PBE+D3(BJ) run on zinc-blende CuI finished: total-energy difference E − E_P-3m1 = 15.14 meV atom⁻¹
PBEsol run on YScSi2O7 (C2), -0.8% biaxial strain in the (100) plane finished: cell parameter a = 6.729 Å, cell length b = 8.600 Å, unit-cell parameter c = 4.666 Å, density ρ = 3.788 g/cm3, mean nearest-neighbour distance = 1.733 Å, d_min(Si–first shell) = 1.635 Å
LDA run on AlAgCu (Imma), on the lattice of MgAgCu finished: DOS near E_F (about ±0.2 eV) = 0.302 states/eV per atom
rigid-ion Morse (force field) run on cubic perovskite BaZrO3, -0.8% uniaxial strain along [110] finished: volume = 14.7 Å³/atom [measured: unstrained BaZrO3 (Pm-3m): volume = 14.73 Å³/atom (diffraction)]